| compound | space group | case | theory | remark | result | measured |
|---|---|---|---|---|---|---|
| HfZr2As4 (hafnium zirconium arsenide) | I-42d, No. 122 | - | DFT-PBEsol | - | speed of sound (longitudinal, polycrystalline) 5.144 km s⁻¹; transverse wave speed c_T in a polycrystalline solid 2.901 km s⁻¹; elastic-constant Debye temperature T_D 362.1 K | - |
| BaZrO3 (barium zirconium oxide) | R-3, No. 148 | - | r²SCAN+D3(BJ) | - | enthalpy of formation -3.5 eV per atom | BaZrO3 (cubic, Pm-3m): formation enthalpy -3.6669 eV/atom (298 K) |
| N2 O1 Ti2 | Cmc2_1, No. 36 | - | DFT-r2SCAN | doubtful | hole effective mass m_h* harmonically averaged over directions 2.061 m0 | - |
| BiMoN3 (bismuth molybdenum nitride) | Cmcm, No. 63 | ε_biax = -3% in the (001) plane | TASK | - | calculated energy gap 0.7 eV | - |
| Hg4 S1 Se3 | P-4m2, No. 115 | - | PET-OMAD-S (machine-learned potential) | without LO-TO splitting | highest optical phonon frequency at Γ 226 cm⁻¹ | - |
| 2-MnP4 | P-1 | -1% biaxial strain in the (010) plane | MACE-MPA-0+D3(BJ) (machine-learned potential) | - | strain energy E_s 3.455 meV/atom; average of the two in-plane principal stresses (tension taken as positive) -3.985 GPa | - |
| intermetallic WRh3 | Pm-3m, No. 221 | - | PET-OMat-S (machine-learned potential) | - | V/N 14 Å^3/atom | WRh3 (P63/mmc): volume 14.00 Å³/atom (diffraction) |
| ScAlWO6 | P-31c | - | DFT-PBEsol | without LO-TO splitting | highest optical phonon frequency at Γ 812 cm⁻¹ | - |